Computed values

tetragonal silver zinc gallium telluride AgZn$_2$GaTe$_4$ (No. 82)
functional: r2SCAN+rVV10
m*$_{DOS}$,e: 0.10 m_e
electron effective mass in the lightest direction: 0.11 m_e
largest principal value of the conduction-band effective mass tensor: 0.12 m_e
interband spacing to the next-higher band at the electron band edge: 1.41 eV
density of states effective mass of holes m$_{dh}$: 1.08 m_e
hole effective mass in the lightest direction: 0.45 m_e

GaSe (P-6m2)
functional: r2SCAN+rVV10
m*$_{DOS}$,e: 0.29 m_e
electron effective mass in the lightest direction: 0.24 m_e
largest principal value of the conduction-band effective mass tensor: 0.31 m_e
interband spacing to the next-higher band at the electron band edge: 0.85 eV
density of states effective mass of holes m$_{dh}$: 0.73 m_e
hole effective mass in the lightest direction: 0.15 m_e
experiment: hole mass 1.1 m_e (epsilon (AB stacking), in the basal plane, 85 K, ARPES); GaSe (phase not stated): electron mass 1.6 m_e (along c, indirect-gap conduction band minimum)

rhombohedral magnesium tin nitride (No. 166)
functional: r2SCAN
m*$_{DOS}$,e: 0.201 m_e
electron effective mass in the lightest direction: 0.199 m_e
largest principal value of the conduction-band effective mass tensor: 0.221 m_e
minimum same-k energy spacing from the lowest conduction band to the next near the conduction band minimum: 2.16 eV
density of states effective mass of holes m$_{dh}$: 5.798 m_e
hole effective mass in the lightest direction: 0.884 m_e

alpha-germanium(II) selenide (No. 62)
functional: r2SCAN
m*$_{DOS}$,e: 0.73 m_e
electron effective mass in the lightest direction: 0.08 m_e
largest principal value of the conduction-band effective mass tensor: 2.22 m_e
interband spacing to the next-higher band at the electron band edge: 2.15 eV
density of states effective mass of holes m$_{dh}$: 0.71 m_e
hole effective mass in the lightest direction: 0.28 m_e

BS (P42/m)
functional: r2SCAN+rVV10
m*$_{DOS}$,e: 0.87 m_e
electron effective mass in the lightest direction: 0.50 m_e
largest principal value of the conduction-band effective mass tensor: 0.58 m_e
interband spacing to the next-higher band at the electron band edge: 0.48 eV
density of states effective mass of holes m$_{dh}$: 0.58 m_e
hole effective mass in the lightest direction: 0.47 m_e
experiment: BS (R-3m): hole mass 0.93 m_e (in the basal plane, 295 K, micro-ARPES)

orthorhombic strontium zinc phosphide Sr$_2$ZnP$_2$ (No. 59)
functional: r2SCAN
m*$_{DOS}$,e: 0.54 m_e
electron effective mass in the lightest direction: 0.15 m_e
largest principal value of the conduction-band effective mass tensor: 0.83 m_e
interband spacing to the next-higher band at the electron band edge: 0.72 eV
density of states effective mass of holes m$_{dh}$: 0.70 m_e
hole effective mass in the lightest direction: 0.15 m_e

tetragonal lutetium oxide bromide (No. 129)
functional: r2SCAN
m*$_{DOS}$,e: 0.65 m_e
electron effective mass in the lightest direction: 0.41 m_e
largest principal value of the conduction-band effective mass tensor: 1.45 m_e
interband spacing to the next-higher band at the electron band edge: 0.25 eV
density of states effective mass of holes m$_{dh}$: 1.92 m_e
hole effective mass in the lightest direction: 1.19 m_e

MgMn2Sb2 (P-3m1)
functional: r2SCAN+rVV10
m*$_{DOS}$,e: 1.18 m_e
electron effective mass in the lightest direction: 0.58 m_e
largest principal value of the conduction-band effective mass tensor: 0.72 m_e
interband spacing to the next-higher band at the electron band edge: 0.62 eV
density of states effective mass of holes m$_{dh}$: 2.73 m_e
hole effective mass in the lightest direction: 0.43 m_e

perovskite barium metastannate
functional: r2SCAN+rVV10
m*$_{DOS}$,e: 0.20 m_e
electron effective mass in the lightest direction: 0.21 m_e
largest principal value of the conduction-band effective mass tensor: 0.21 m_e
interband spacing to the next-higher band at the electron band edge: 3.83 eV
density of states effective mass of holes m$_{dh}$: 6.36 m_e
hole effective mass in the lightest direction: 1.92 m_e
experiment: BaSnO3 (cubic perovskite, Pm-3m): electron mass 0.19 m_e (film, 1.6e+19 carriers per cm³, n-type doped)

trigonal HgCsBrCl$_2$ (No. 154)
functional: r2SCAN+rVV10
m*$_{DOS}$,e: 0.55 m_e
electron effective mass in the lightest direction: 0.54 m_e
largest principal value of the conduction-band effective mass tensor: 0.56 m_e
interband spacing to the next-higher band at the electron band edge: 2.13 eV
density of states effective mass of holes m$_{dh}$: 2.71 m_e
hole effective mass in the lightest direction: 1.23 m_e

AgBr (P-3m1)
functional: r2SCAN
m*$_{DOS}$,e: 0.30 m_e
electron effective mass in the lightest direction: 0.25 m_e
largest principal value of the conduction-band effective mass tensor: 0.35 m_e
interband spacing to the next-higher band at the electron band edge: 2.96 eV
density of states effective mass of holes m$_{dh}$: 4.84 m_e
hole effective mass in the lightest direction: 1.31 m_e
experiment: AgBr (Fm-3m): electron mass 0.29 m_e (weighted average over directions), hole mass 0.79 m_e (single crystal, polaron mass; one of two values from band anisotropy, cyclotron resonance)

monoclinic NbSe$_2$Cl$_2$ (No. 12)
functional: r2SCAN
m*$_{DOS}$,e: 4.01 m_e
electron effective mass in the lightest direction: 0.20 m_e
largest principal value of the conduction-band effective mass tensor: 17.19 m_e
interband spacing to the next-higher band at the electron band edge: 1.20 eV
density of states effective mass of holes m$_{dh}$: 2.66 m_e
hole effective mass in the lightest direction: 0.74 m_e

monoclinic ZrSe$_2$Cl$_2$ (No. 12)
functional: r2SCAN+rVV10
m*$_{DOS}$,e: 1.39 m_e
electron effective mass in the lightest direction: 0.21 m_e
largest principal value of the conduction-band effective mass tensor: 2.17 m_e
interband spacing to the next-higher band at the electron band edge: 0.44 eV
density of states effective mass of holes m$_{dh}$: 4.35 m_e
hole effective mass in the lightest direction: 0.58 m_e

Mn3As2 (Pn-3m)
functional: r2SCAN+rVV10
m*$_{DOS}$,e: 2.27 m_e
electron effective mass in the lightest direction: 1.05 m_e
largest principal value of the conduction-band effective mass tensor: 1.05 m_e
interband spacing to the next-higher band at the electron band edge: 0.54 eV
density of states effective mass of holes m$_{dh}$: 6.76 m_e
hole effective mass in the lightest direction: 1.30 m_e

tetragonal germanium(IV) oxide (No. 122)
functional: r2SCAN
m*$_{DOS}$,e: 0.49 m_e
electron effective mass in the lightest direction: 0.461 m_e
largest principal value of the conduction-band effective mass tensor: 0.516 m_e
minimum same-k energy spacing from the lowest conduction band to the next near the conduction band minimum: 4.51 eV
density of states effective mass of holes m$_{dh}$: 13.864 m_e
hole effective mass in the lightest direction: 4.508 m_e

trigonal Pb$_4$Se$_3$Cl$_2$ (No. 164)
functional: r2SCAN+rVV10
m*$_{DOS}$,e: 0.37 m_e
electron effective mass in the lightest direction: 0.19 m_e
largest principal value of the conduction-band effective mass tensor: 2.42 m_e
interband spacing to the next-higher band at the electron band edge: 0.90 eV
density of states effective mass of holes m$_{dh}$: 0.65 m_e
hole effective mass in the lightest direction: 0.38 m_e